Calculated properties

Within DFT-PBEsol, rutile TiO2 with 2 In for Ti and 1 W for Ti in 8 formula units (lowest arrangement found, stress-free, space group Imm2, the ideal rutile cell's axes a ≤ b) (remark: not checked against measurements) is found to have a cell parameter a of 4.719 Å, a lattice parameter b of 4.719 Å, a lattice parameter c of 3.044 Å, a unit-cell volume per formula unit (V/Z) of 33.87 Å3 and a maximum deviation of the cell angles from 90° of 2.4 deg.
Sr-Si co-doped wurtzite AlN with 4.17% Sr and 4.17% Si on the cation sites (stress-free, one quasi-random Al44Sr2Si2N48 cell) was studied in DFT-HSE06 (remark: not checked against measurements), where its unit-cell parameter a equals 3.130 Å and its lattice constant c equals 5.013 Å.
Within DFT-HSE06, GaN (wurtzite), Lu content 25% of cation sites (stress-free, one quasi-random Ga36Lu12N48 cell) (remark: not checked against measurements) is found to have a unit-cell parameter a of 3.325 Å and a lattice constant c of 5.255 Å.
wurtzite AlN doped with Sc (33.3% of all cation sites), with the dopants filling adjacent c-planes in sequence (stress-free, Al32Sc16N48 cell) was studied in DFT-HSE06, where its unit-cell parameter a equals 3.234 Å and its lattice constant c equals 5.132 Å.
Within DFT (LDA), a rutile TiO2 supercell (8 formula units) with 1 Al substituting for Ti and 1 F for O (lowest arrangement found, (110) film clamped to the lattice of SnO2, space group P1, the ideal rutile cell's axes a ≤ b) (remark: not checked against measurements) is found to have a cell parameter a of 4.530 Å, a lattice parameter b of 4.553 Å, a lattice parameter c of 3.192 Å, a unit-cell volume per formula unit (V/Z) of 32.83 Å3 and a maximum deviation of the cell angles from 90° of 3.9 deg.
polar orthorhombic (Pca21) Hf0.5Zr0.5O2 with Be on 3.12% of the cation sites and compensating vacancies on 1.56% of the O sites ((001) film at 0% biaxial strain, one quasi-random Zr16Hf15BeO63 cell) was studied in r2SCAN+rVV10 (remark: not checked against measurements), where its unit-cell parameter a equals 5.244 Å, its lattice constant b equals 5.038 Å and its lattice constant c equals 5.081 Å.
Within DFT (LDA), HfO2 (Pca2₁) doped with Ti at 12.5% of the cation sublattice ((001) film at -2% biaxial strain, one quasi-random Hf28Ti4O64 cell) (remark: not checked against measurements) is found to have a unit-cell parameter a of 5.053 Å, a lattice constant b of 4.838 Å and a lattice constant c of 5.037 Å.
Within DFT-r2SCAN, hexagonal strontium nickel germanide (SrNi2Ge) (P63/mmc, hexagonal) is found to have an a-axis lattice constant of 4.0962 Å and a lattice parameter c of 10.4714 Å.
Within DFT (LDA), rutile TiO2 ((110) film strained 25% of the way to the lattice of MoO2, space group Imma, the ideal rutile cell's axes a ≤ b) (remark: not checked against measurements) is found to have a cell parameter a of 4.593 Å, a lattice parameter b of 4.593 Å, a lattice parameter c of 2.879 Å, a unit-cell volume per formula unit (V/Z) of 30.37 Å3 and a maximum deviation of the cell angles from 90° of 0.6 deg.
Zr-doped wurtzite Al0.75Sc0.25N with Zr on 12.5% of cation sites and charge-compensating vacancies on 4.17% of cation sites (stress-free, one quasi-random Al28Sc12Zr6N48 cell) was studied in DFT-HSE06 (remark: not checked against measurements), where its unit-cell parameter a equals 3.336 Å and its lattice constant c equals 4.847 Å.
perovskite CaZrO3 ((001) film at +2% biaxial strain, space group P21/m, pseudocubic axes a ≤ b) was studied in DFT-PBEsol (remark: not checked against measurements), where its cell parameter a equals 4.071 Å, its lattice parameter b equals 4.071 Å, its lattice parameter c equals 3.945 Å, its unit-cell volume per formula unit (V/Z) equals 65.33 Å3, its mean interoctahedral B–X–B bond angle equals 145.6 deg and its maximum deviation of the cell angles from 90° equals 2.0 deg.
Within DFT (LDA), polar orthorhombic (Pca21) ZrO2 with In on 12.5% of the cation sites and Ta on 12.5% of the cation sites (stress-free, one quasi-random Zr24In4Ta4O64 cell) (remark: not checked against measurements) is found to have a unit-cell parameter a of 5.210 Å, a lattice constant b of 5.000 Å and a lattice constant c of 5.028 Å.
Within DFT (LDA), Mg-Zr co-doped wurtzite AlN with 8.33% Mg and 8.33% Zr on the cation sites ((0001) film at +1% biaxial strain, one quasi-random Al40Mg4Zr4N48 cell) (remark: not checked against measurements) is found to have a unit-cell parameter a of 3.190 Å and a lattice constant c of 4.921 Å.
Within DFT-r2SCAN, aluminum- and yttrium-doped Pca2_1 Hf0.5Zr0.5O2 with the two dopants on 6.25% and 6.25% of the cation sites respectively and 3.12% of the O sites vacant for charge compensation (stress-free, one quasi-random Hf14Zr14Al2Y2O62 cell) (remark: not checked against measurements) is found to have a unit-cell parameter a of 5.250 Å, a lattice constant b of 5.060 Å and a lattice constant c of 5.077 Å.
Si-doped wurtzite AlN with Si on 6.25% of cation sites and charge-compensating vacancies on 2.08% of cation sites ((0001) film at +2% biaxial strain, one quasi-random Al44Si3N48 cell) was studied in DFT-r2SCAN (remark: not checked against measurements), where its unit-cell parameter a equals 3.160 Å and its lattice constant c equals 4.915 Å.
Within r2SCAN+rVV10, wurtzite AlN with Ca on 8.33% of the cation sites and Zr on 8.33% of the cation sites ((0001) film at +3% biaxial strain, one quasi-random Al40Ca4Zr4N48 cell) (remark: not checked against measurements) is found to have a unit-cell parameter a of 3.303 Å and a lattice constant c of 4.916 Å.
Within DFT-r2SCAN, hexagonal Y-Pt-In compound YPtIn (P-62m, hexagonal) is found to have an a-axis lattice constant of 7.628 Å and a lattice parameter c of 3.874 Å. Experiment gives it a = 7.583 Å.
Within DFT (LDA), arsenic-substituted GaN in the wurtzite structure at an anion-site concentration of 8.33% (stress-free, Ga48N44As4 cell) (remark: not checked against measurements) is found to have a unit-cell parameter a of 3.217 Å and a lattice constant c of 5.244 Å.
zinc blende Al0.75Sc0.25N with Mg on 18.8% of the cation sites and compensating vacancies on 6.25% of the N sites (stress-free, one quasi-random Al27Sc12Mg9N45 cell) was studied in DFT-PBEsol (remark: not checked against measurements), where its unit-cell parameter a equals 4.584 Å.
Within DFT (LDA), a (110) rs-MgO/rs-CaO SL (1 and 1 cation planes in turn, stress-free, space group P4/mmm, pseudocubic axes a ≤ b) (remark: not checked against measurements) is found to have a cell parameter a of 4.490 Å, a lattice parameter b of 4.490 Å, a lattice parameter c of 4.485 Å and a unit-cell volume per formula unit (V/Z) of 22.60 Å3.
a perovskite cell of 8 SrTiO3 units with 4 of its strontium atoms replaced by calcium (one quasi-random cell, (001) film at -3% biaxial strain, space group P42mc, pseudocubic axes a ≤ b) was studied in DFT (LDA) (remark: not checked against measurements; for one orientation of the dopants), where its cell parameter a equals 3.708 Å, its lattice parameter b equals 3.708 Å, its lattice parameter c equals 4.023 Å and its unit-cell volume per formula unit (V/Z) equals 55.32 Å3.
GdScO3 in its perovskite form ((001) film at 0% biaxial strain, space group P21/m, pseudocubic axes a ≤ b) was studied in DFT (LDA) (remark: not checked against measurements; functionals give different space groups), where its cell parameter a equals 3.904 Å, its lattice parameter b equals 3.904 Å, its lattice parameter c equals 3.910 Å, its unit-cell volume per formula unit (V/Z) equals 59.50 Å3, its mean interoctahedral B–X–B bond angle equals 141.2 deg and its maximum deviation of the cell angles from 90° equals 3.0 deg.
Within DFT-r2SCAN, hexagonal Pt-Tl compound Pt3Tl2 (P63/mmc, hexagonal) is found to have an a-axis lattice constant of 5.688 Å and a lattice parameter c of 14.031 Å. Experiment gives it a = 5.645, c = 13.851 Å (diffraction).
Within DFT-PBEsol, Ge-doped wurtzite Al0.75Sc0.25N with Ge on 18.8% of cation sites and charge-compensating vacancies on 6.25% of cation sites (stress-free, one quasi-random Al24Sc12Ge9N48 cell) (remark: not checked against measurements) is found to have a unit-cell parameter a of 3.259 Å and a lattice constant c of 4.962 Å.